First-principles data

rhombohedral KCd₄P₃ (R3̄m) by LDA → formation energy per atom -0.18 eV/atom
monoclinic Cu₂GeO₂ (C2/c) by MACE-MPA-0 (machine-learned potential) → V/N 13.3 A^3/atom
trigonal AuIn₂Sb₂ (P3̄m1), at p = 2 GPa by GGA-PBEsol (remark: doubtful: the cells may differ in a second way, such as a distortion that only some of them made, so their differences needn't come from the stated change) → near-Fermi-level density of states (DOS, window half-width ≈ 0.2 eV) 0.513 states/eV per atom
rhombohedral YAl₅N₆ (R32) by PET-OMAD-S+D3(BJ) (machine-learned potential) → V/N 10.7 A^3/atom
YNbO4 (P21), -2% biaxial strain in the (001) plane by TPSS → calculated bandgap energy 2.55 eV; vs measured: unstrained YNbO4 (monoclinic fergusonite, C2/c): band gap 4.55 eV (powder, UV-vis diffuse reflectance)
tetragonal CsO₂ (I4/mmm), biaxially strained by -3.6% in the (001) plane, cell otherwise fixed by PET-OMAD-S (machine-learned potential) (remark: without LO-TO splitting) → highest Γ-point phonon frequency 1187 cm-1; vs measured: unstrained CsO2 (I4/mmm): highest zone-centre phonon 1136 cm⁻¹ (single crystal, Raman)
hexagonal AcN (P6₃mc), +1.5% isotropic strain within the (0001) plane by GGA-PBEsol → softest optical mode frequency at q = 0 (negative if unstable) 66.37 cm-1
tetragonal Zr₂PtNi (P4/mmm) by GGA-PBEsol → near-Fermi-level density of states (DOS, window half-width ≈ 0.2 eV) 1.106 states/eV per atom, mean Fermi velocity ⟨vF⟩ 4.002 10⁵ m/s